Calculated properties

Q: What does BEEF-vdW give for Pb incorporated on the Ga sublattice (next to 6 Ga and 6 V) in trigonal C2 Ga2 Mn1 V3 (No. 156) (12.5% Pb)?
A: The density of states within about 0.4 eV of the Fermi level is 0.658 states/eV per atom, the spin polarisation near the Fermi level is 2.81 %, the net spin moment of the cell is 7.585 μB and the largest spin moment on one atom is 1.861 μB.

Q: What does MS-PBEl give for monoclinic Ca2 La2 Ru1 (No. 10)?
A: The density of states within about 0.4 eV of the Fermi level is 0.930 states/eV per atom.

Task: estimate the r2SCAN-L result for hexagonal B3 Ni7 (No. 186).
Answer: density of states within about 0.4 eV of the Fermi level 0.593 states/eV per atom

Task: estimate the HSE06 result for a neutral Ba vacancy in tetragonal As2 Ba1 Ir1 Ni1 (No. 119) (25-atom cell).
Answer: density of states within about 0.4 eV of the Fermi level 0.561 states/eV per atom

Q: What does LDA give for monoclinic Cd4 S3 Sn1 Te2 (No. 8)?
A: The density of states within about 0.4 eV of the Fermi level is 0.201 states/eV per atom.

Q: What does LDA give for a neutral Ni-on-Mg antisite in MgNiSi (P4/nmm) (48-atom cell)?
A: The density of states within about 0.4 eV of the Fermi level is 0.533 states/eV per atom.

Q: What does PBEsol give for tetragonal Cu3 Ge4 La2 Pd1 (No. 115)?
A: The density of states within about 0.4 eV of the Fermi level is 0.428 states/eV per atom.

Task: estimate the PBEsol result for orthorhombic As1 W1 (No. 63).
Answer: density of states within about 0.4 eV of the Fermi level 0.567 states/eV per atom

Task: estimate the LDA result for hexagonal V2 Zr1 (No. 194).
Answer: density of states within about 0.4 eV of the Fermi level 1.627 states/eV per atom

Q: What does PBEsol give for a neutral C vacancy in Hf3ZrCN3 (Pm-3m) (32-atom cell)?
A: The density of states within about 0.4 eV of the Fermi level is 0.320 states/eV per atom.

Experiment gives Mn2AlB2 (Cmmm) an ordered moment of 0.71 μB (for Mn, 1.6 K, neutron powder diffraction).
Q: What does r2SCAN+rVV10 give for Mn₂AlB₂ MAB phase?
A: The density of states within about 0.4 eV of the Fermi level is 0.391 states/eV per atom, the spin polarisation near the Fermi level is 45.04 % and the largest spin moment on one atom is 0.535 μB.

Q: What does rMS-RPBEl give for Bi incorporated on the Hf sublattice in tetragonal Hf1 N2 Sc1 (No. 123) (1 in 8)?
A: The density of states within about 0.4 eV of the Fermi level is 0.208 states/eV per atom.

Task: estimate the rMS-RPBEl result for Ca2MgRh4As3 (P-4m2).
Answer: density of states within about 0.4 eV of the Fermi level 0.498 states/eV per atom

Q: What does PBEsol give for W substituting for Cr in LaCrFeP2 (I-4m2) (1 in 5)?
A: The density of states within about 0.4 eV of the Fermi level is 0.778 states/eV per atom, the spin polarisation near the Fermi level is -13.93 %, the net spin moment of the cell is 12.17 μB and the largest spin moment on one atom is 1.452 μB.

Task: estimate the HSE12s result for a neutral Cu vacancy in cubic Al1 Cu1 Ir1 Ti1 (No. 216) (32-atom cell).
Answer: density of states within about 0.4 eV of the Fermi level 0.580 states/eV per atom

Task: estimate the r2SCAN+SOC result for I substituting for Te (next to 3 Pd) in HfPdTe4 (P-3m1) (1 in 16).
Answer: density of states within about 0.4 eV of the Fermi level 0.456 states/eV per atom

Task: estimate the r2SCAN result for neutral interstitial C in Ti₂CSi MAX phase (32-atom cell).
Answer: density of states within about 0.4 eV of the Fermi level 0.339 states/eV per atom

Q: What does HSE06 give for tetragonal Ir1 Rh1 Ta1 Zn1 (No. 119)?
A: The density of states within about 0.4 eV of the Fermi level is 0.232 states/eV per atom, the shear modulus (Hill average) is 109.7 GPa, the Young's modulus (Hill average) is 288.4 GPa, the elastic constant C11 is 343.8 GPa, the elastic constant C12 is 197.3 GPa and the elastic constant C13 is 219.2 GPa.

Task: estimate the HSE06 result for In incorporated on the Zn sublattice (6-fold site) in hexagonal Sr1 Zn5 (No. 191) (1 in 30).
Answer: density of states within about 0.4 eV of the Fermi level 0.318 states/eV per atom

Task: estimate the GAM result for neutral interstitial Nb in trigonal Ir1 Nb1 O9 W1 (No. 143) (36-atom cell).
Answer: density of states within about 0.4 eV of the Fermi level 0.379 states/eV per atom

Task: estimate the r2SCAN result for Ta incorporated on the Mo sublattice in A15 Mo₃Si (No. 223) (1 in 24).
Answer: density of states within about 0.4 eV of the Fermi level 0.455 states/eV per atom

Task: estimate the r2SCAN result for Pb incorporated on the Ge sublattice in hexagonal Al3 Ge2 Mg3 Pt1 (No. 189) (1 in 6).
Answer: density of states within about 0.4 eV of the Fermi level 0.203 states/eV per atom

Q: What does MS1 give for Sb incorporated on the S sublattice (site 1 of 3) in monoclinic Mo1 S3 Se7 Ta4 (No. 8) (1 in 9)?
A: The density of states within about 0.4 eV of the Fermi level is 0.525 states/eV per atom.

Q: What does PBEsol give for Sb incorporated on the S sublattice (next to 5 Cd and 1 Sn) in tetragonal Cd3 S4 Sn1 (No. 123) (1 in 16)?
A: The density of states within about 0.4 eV of the Fermi level is 0.160 states/eV per atom.

Q: What does optB88-vdW give for Hf incorporated on the Sc sublattice (3-fold site) in hexagonal C2 Sb1 Sc3 (No. 194) (1 in 18) (remark: doubtful: the cells may differ in a second way, such as a distortion that only some of them made, so their differences needn't come from the stated change)?
A: The density of states within about 0.4 eV of the Fermi level is 0.398 states/eV per atom.

Q: What does PBEsol give for Re substituting for Pd in B2 PdCu (Pm-3m) (1 in 16) (remark: doubtful)?
A: The density of states within about 0.4 eV of the Fermi level is 0.779 states/eV per atom.

Task: estimate the optPBE-vdW result for P incorporated on the N sublattice (site 3 of 3) in hexagonal ordered W₀.₂Mo₀.₈N (No. 187) (1 in 20).
Answer: density of states within about 0.4 eV of the Fermi level 0.549 states/eV per atom

Q: What does HSE06 give for Li incorporated on the Mg sublattice in cubic Mg1 Pd1 Pt6 (No. 225) (1 in 4)?
A: The density of states within about 0.4 eV of the Fermi level is 0.738 states/eV per atom.

Q: What does PBEsol give for Ga incorporated on the Zn sublattice in tetragonal Ru1 Ti2 Zn1 (No. 123) (1 in 8)?
A: The density of states within about 0.4 eV of the Fermi level is 0.563 states/eV per atom.

Task: estimate the r2SCAN+SOC result for W substituting for Ru in B2 TiRu (Pm-3m) (1 in 16).
Answer: density of states within about 0.4 eV of the Fermi level 0.307 states/eV per atom

Q: What does LDA give for trigonal Cu1 Ga4 (No. 152)?
A: The density of states within about 0.4 eV of the Fermi level is 0.339 states/eV per atom.

Task: estimate the WC result for Sc2N (R-3m).
Answer: density of states within about 0.4 eV of the Fermi level 0.820 states/eV per atom